Formula  Symmetry  Case  Theory  Remark  ε(0)  experimental value
Cs2PtCl6 (caesium hexachloroplatinate)  Fm-3m  -  DFT (r2SCAN)  -  5.0  -
AlInScN3  P3m1  +1% biaxial strain in the (0001) plane  DFT (PBEsol)  -  36.4  -
HfZrO4  P-4m2  -  DFT (PBE)  doubtful  137.8  Hf0.5Zr0.5O2 (alloy, mixed orthorhombic/tetragonal): static permittivity 36 (298 K, 10 nm ALD film, oxygen-rich (10 s ozone dose), 1 kHz, zero bias, small-signal capacitance)
Sr2H3I  P-3m1  +2% uniaxial strain along [1-100], other dimensions held  DFT (PBE)  -  13.7  -
GeC (germanium carbide)  P63mc  on the lattice of SiC  DFT (PBEsol)  -  10.0  -
cubic SrSnO3  Pm-3m  -  DFT (PBEsol)  doubtful  77.2  SrSnO3 (Pnma): static permittivity 12 (ceramic)
ordered Sc0.5In0.5N  R-3m  -  DFT (r2SCAN)  -  40.1  -
RbBr (rubidium bromide)  Pm-3m  -  DFT (PBEsol)  -  7.8  RbBr (NaCl type, Fm-3m): static permittivity 4.7
Al3PAsSb  P3m1  -  DFT (PBEsol)  doubtful  12.1  -
MgO  Fm-3m  +3% biaxial strain in the (001) plane, other dimensions held  DFT (PBEsol)  -  12.7  unstrained MgO (periclase, Fm-3m): static permittivity 9.8
HfTiO4  I41/amd  on the lattice of HfSiO4  DFT (PBE)  doubtful  19.6  unstrained HfTiO4 (Pbcn): static permittivity 33.3 (ceramic, quenched (high) form)
LiBGeO4  I-4  +4.5% shear strain between [110] and [001]  DFT (PBE)  -  6.8  unstrained LiBGeO4 (I-4): static permittivity 6.28 (polycrystal, 97% dense, Hakki-Coleman microwave resonator)